How well do first-principles methods describe C16H10N4 (C2)?

Volume
- experiment: 9.84 Å³/atom (163 K, diffraction)
- calculated, r2SCAN+rVV10: 9.25 Å³/atom